TiS (titanium monosulfide) [P6_3/mmc], ε_biax = -1.6% in the (10-10) plane by r²SCAN+rVV10 -> volume 14.5 A^3/atom; vs experiment: unstrained TiS (P63/mmc): volume = 15.18 Å³/atom (diffraction)
YNiB2 [Amm2] by HSE06 hybrid DFT -> volume 13.6 A^3/atom